DFT results

* CsKPb2O3 (space group C2, No. 5): r2SCAN one-third of the trace of the high-frequency dielectric tensor 4.360, long-wavelength refractive index n∞ averaged over polarisation directions 2.088
* Ba3La3YO9 (space group R3, No. 146): PBEsol one-third of the trace of the high-frequency dielectric tensor 4.317, long-wavelength refractive index n∞ averaged over polarisation directions 2.078, ne − no 0.001
* LaScO3 (space group R-3, No. 148): r2SCAN one-third of the trace of the high-frequency dielectric tensor 4.385, long-wavelength refractive index n∞ averaged over polarisation directions 2.094, ne − no -0.050; vs observed: LaScO3 (Pnma): refractive index 2.15 (film, ellipsometry at 400 nm)
* BaSr2Ca2O5 (space group C2/m, No. 12): r2SCAN one-third of the trace of the high-frequency dielectric tensor 3.641, long-wavelength refractive index n∞ averaged over polarisation directions 1.908
* HfZrO4 (space group Pmn21, No. 31): r2SCAN one-third of the trace of the high-frequency dielectric tensor 5.539, long-wavelength refractive index n∞ averaged over polarisation directions 2.354
* BaSrICl3 (space group R3m): r2SCAN one-third of the trace of the high-frequency dielectric tensor 2.911, long-wavelength refractive index n∞ averaged over polarisation directions 1.706, ne − no -0.010
* Ca4BiTe2I (space group I4/mmm, No. 139): HLE16 one-third of the trace of the high-frequency dielectric tensor 6.254, long-wavelength refractive index n∞ averaged over polarisation directions 2.501
* MgTiIrIn (space group F-43m, No. 216): PBEsol (remark: doubtful) one-third of the trace of the high-frequency dielectric tensor 22.42, long-wavelength refractive index n∞ averaged over polarisation directions 4.735
* Li5CuO4 (space group C2/m, No. 12): PBEsol (remark: doubtful) one-third of the trace of the high-frequency dielectric tensor 4.748, long-wavelength refractive index n∞ averaged over polarisation directions 2.179
* BaHfBi2O8 (space group C2/m, No. 12): r²SCAN+D3(BJ)-ATM (remark: doubtful) one-third of the trace of the high-frequency dielectric tensor 5.166, long-wavelength refractive index n∞ averaged over polarisation directions 2.273
* K2CaI2Br2 (space group Cm, No. 8): r²SCAN+D4 one-third of the trace of the high-frequency dielectric tensor 2.960, long-wavelength refractive index n∞ averaged over polarisation directions 1.720
* Y4Se3STe2 (space group C2, No. 5): PBEsol one-third of the trace of the high-frequency dielectric tensor 7.946, long-wavelength refractive index n∞ averaged over polarisation directions 2.819
* Mg3ZnSe4 (space group P-43m, No. 215): PBEsol+D3(BJ) one-third of the trace of the high-frequency dielectric tensor 5.350, long-wavelength refractive index n∞ averaged over polarisation directions 2.313, ne − no 0.000
* titanite-type CaGe2O5 (space group C2/c, No. 15): PBEsol one-third of the trace of the high-frequency dielectric tensor 3.886, long-wavelength refractive index n∞ averaged over polarisation directions 1.971
* MgCd4Te5 (space group I-4, No. 82): r2SCAN one-third of the trace of the high-frequency dielectric tensor 6.834, long-wavelength refractive index n∞ averaged over polarisation directions 2.614
* CdSnO3 (space group R3c, No. 161): PBEsol (remark: doubtful) one-third of the trace of the high-frequency dielectric tensor 5.307, long-wavelength refractive index n∞ averaged over polarisation directions 2.304
* KNaTa2O6 (space group Fm-3m, No. 225): PBEsol one-third of the trace of the high-frequency dielectric tensor 5.396, long-wavelength refractive index n∞ averaged over polarisation directions 2.323, ne − no 0.000
* Cs2Ge2O3 (space group R-3m, No. 166): LDA (remark: doubtful) one-third of the trace of the high-frequency dielectric tensor 4.952, long-wavelength refractive index n∞ averaged over polarisation directions 2.225
* MgSnBr6 (space group R-3, No. 148), +3% biaxial strain in the (0001) plane, other dimensions held: PBEsol (remark: doubtful) one-third of the trace of the high-frequency dielectric tensor 5.094, long-wavelength refractive index n∞ averaged over polarisation directions 2.257
* NaAgF2 (space group P21/m, No. 11), -1% uniaxial strain along [100]: PBEsol (remark: doubtful) one-third of the trace of the high-frequency dielectric tensor 3.381, long-wavelength refractive index n∞ averaged over polarisation directions 1.839
* BaPdBi2O6 (space group R3, No. 146): PBEsol (remark: doubtful) one-third of the trace of the high-frequency dielectric tensor 8.448, long-wavelength refractive index n∞ averaged over polarisation directions 2.907
* InGaScP3 (space group P63mc, No. 186): PBEsol (remark: doubtful) one-third of the trace of the high-frequency dielectric tensor 10.49, long-wavelength refractive index n∞ averaged over polarisation directions 3.240
* Na3HF2 (space group Immm): EV93 one-third of the trace of the high-frequency dielectric tensor 2.048, long-wavelength refractive index n∞ averaged over polarisation directions 1.431
* ScCd3AlO6 (space group R3m, No. 160), on the lattice of ScZn3AlO6: GAM one-third of the trace of the high-frequency dielectric tensor 4.249, long-wavelength refractive index n∞ averaged over polarisation directions 2.061